Ca4PBiO (space group I4mm) by HSE06@PBE -> computed lowest direct band-gap energy E_dir 2.084 eV
LuGaO3 (space group P63/mmc, hexagonal), under biaxial strain of -0.8% in the (11-20) plane by HSE06@PBE -> computed lowest direct band-gap energy E_dir 4.480 eV
1T-PtSe2 (space group P-3m1), -3% biaxial strain in the (0001) plane by optB88-vdW (remark: doubtful: it relaxed to a cell whose proportions differ from the given one's by over 8%) -> computed lowest direct band-gap energy E_dir 0.512 eV
GaNbC2 (space group P63mc), +3% biaxial strain in the (11-20) plane, other dimensions held by HSE06@PBE -> computed lowest direct band-gap energy E_dir 1.549 eV
PbZnSeTe (space group P3m1, trigonal) by PBEsol -> computed lowest direct band-gap energy E_dir 0.966 eV
ordered Ge0.5Sn0.5O2 (space group F-43m, cubic) by PBE0 -> computed lowest direct band-gap energy E_dir 4.641 eV
TlSbO3 (space group R-3, rhombohedral) by r2SCAN -> computed lowest direct band-gap energy E_dir 1.335 eV
stannic oxide (space group C2221, orthorhombic) by HSEsol -> computed lowest direct band-gap energy E_dir 3.857 eV; vs experiment: SnO2 (rutile, P42/mnm): band gap = 3.8 eV (powder, UV-vis-NIR diffuse reflectance)
In4AlGa3P6As2 (space group Pm), -1.6% biaxial strain in the (001) plane by HSE06@PBE -> computed lowest direct band-gap energy E_dir 0.864 eV
Pb3SeO6 (space group Cmcm, orthorhombic), at 6 GPa by r²SCAN+rVV10 -> computed lowest direct band-gap energy E_dir 2.031 eV
HfSiO4 (space group Cmmm), on the lattice of TiSiO4 by LDA -> computed lowest direct band-gap energy E_dir 1.610 eV
Ba2HfZrO6 (space group P4/mmm) by AM05 -> computed lowest direct band-gap energy E_dir 3.473 eV